Computed values

At the r²SCAN level, LiCuH2 in R-3m shows a calculated density of 4.06 g/cm^3, an energy above the convex hull of competing phases of 147 meV atom⁻¹ and a cohesive energy Ec of 2.62 eV/atom. According to r²SCAN, Mg2PtIn2 in P4/mmm has a volume per atom of 20.4 A^3/atom. According to r2SCAN+rVV10 with independent particles and HSE06's gap, BaAs2 in P2_1/c has an independent-particle electronic dielectric constant of 10.75, a polarization-dependent absorption edge shift of 0.36 eV, a theoretical maximum solar cell efficiency for a film 500 nm thick of 22.5 % and an optical absorption coefficient α at 589 nm of 18.92 per μm. At the r2SCAN+rVV10 level, ordered Ba0.5Ca0.5F3 in P2/m shows a volume per atom of 13.9 A^3/atom. At the r²SCAN level, LiPd2As in Fm-3m shows a computed E_gap of 0.00 eV. At the r2SCAN+rVV10 level, WS4 in Pmmm shows a maximum magnetic moment on an individual atom of 0.75 Bohr magnetons, a volume magnetization μ0M of 0.00 T and a ferromagnetic stabilization energy relative to the lowest competing magnetic order of -133 meV per magnetic atom. According to r2SCAN, from the Fermi surface, BaHf4S8 in R-3m has an average unscreened plasma frequency of 2.82 eV. At the r2SCAN+rVV10 level, K3Cu4S4 in C2/m shows a ΔEf of -0.81 eV/atom. At the r2SCAN+U level, NiCoF6 in R-3 shows a volume per atom of 10.9 A^3/atom. According to HSE, TaSe2Cl2 in C2/m has a computed E_gap of 1.15 eV. At the r²SCAN level, LiY3SiSe6S in P6_3 shows a computed smallest valence-to-conduction band separation at the same k-point of 2.53 eV. At the r²SCAN level, SrPd9Sn2P3 in P6_3/mmc shows a computed E_gap of 0.00 eV. According to r²SCAN, Li2Be3Si in R-3m has a calculated density of 1.73 g/cm^3, an energy above the convex hull of competing phases of 148 meV atom⁻¹, a cohesive energy Ec of 3.20 eV/atom and a density of states at the Fermi level of 0.14 per eV per atom. At the optB86b-vdW level, NaNbSe2 in P6_3/mmc shows a ΔEf of -1.05 eV/atom. According to r²SCAN, Li3IBr2 in Cmc2_1 has a max. k_t² of 4.9 %, a maximum longitudinal piezoelectric coefficient d33 of 15.8 pC/N, an e33,max of 0.26 C m⁻², a maximum longitudinal piezoelectric voltage coefficient of 308.4 mV m/N, a dh of 0.3 pC/N and a largest shear piezoelectric strain constant of 21.6 pC/N. At the PBEsol, from the optical spectrum level, LiCuSn in F-43m (wavelength: 633, thickness: 10) shows an ωp,intra of 7.63 eV. According to r²SCAN, Cu3Ge in Pnma (spin polarisation off) has a ΔEf of 0.06 eV/atom. At the r2SCAN with spin-orbit coupling level, Tl2PdSe2 in Immm shows a signed inversion gap at the r2SCAN level (positive if normal, negative if inverted) of 1.55 eV. According to r2SCAN+rVV10, YBr3 in P6_3/mcm has a magnetization M of 0.00 Bohr magnetons per atom. At the r²SCAN level, NaLiAuIn in F-43m shows a minimum ħω_p over polarizations of 6.74 eV, a solar absorptance of a flat surface of 25 %, a plasmonic FOM (−Re ε/Im ε) at 633 nm of 3.12, a reflectance (633 nm) of 85 % and a visible light transmittance of a film 10 nm thick of 65 %. At the GGA-PBEsol level, La3GaN in R-3c shows a magnetization M of 0.00 Bohr magnetons per atom. In the lab, Tl3SbS4 (P1) shows a volume of 27.74 Å³/atom (diffraction). According to r2SCAN+rVV10, Tl3SbS4 in P-1 has a volume per atom of 27.5 A^3/atom. According to r²SCAN, TlMoO3 in Pm-3m has a maximum magnetic moment on an individual atom of 0.09 Bohr magnetons, a volume magnetization μ0M of 0.03 T and a Fermi-level spin polarization magnitude of 5 %. According to r²SCAN, KCuThTe3 in Cmcm has a volume per atom of 33.7 A^3/atom. According to GGA-PBEsol, MgIrAl2 in Cmcm (wavelength: 532, thickness: 10) has a C* (CIE L*C*h) of 9, a solar absorptance of a flat surface of 36 %, a visible light transmittance of a film 10 nm thick of 33 %, a width of the photon-energy range with indefinite permittivity of 0.00 eV and a difference in %R between polarizations (λ = 532 nm) of 21 points. According to rev-vdW-DF2, MgGa2Sb2Te in P6_3/mmc has a computed E_gap of 0.00 eV. According to r²SCAN, P4O10 in R3c has a magnetization M of 0.00 Bohr magnetons per atom. At the r²SCAN level, LiCaHg2 in Fm-3m shows a magnetization M of 0.00 Bohr magnetons per atom. At the HSE level, AgTmS2 in I41md (remark: 4f levels left out) shows a computed E_gap of 1.87 eV. According to GGA-PBEsol, HfGeS in P4/nmm has a ΔEf of -1.17 eV/atom. At the r²SCAN level, Nb5N7 in C2/m shows a volume per atom of 11.8 A^3/atom. At the r²SCAN level, Ti5Si3C in P63/mcm shows a magnetization M of 0.00 Bohr magnetons per atom.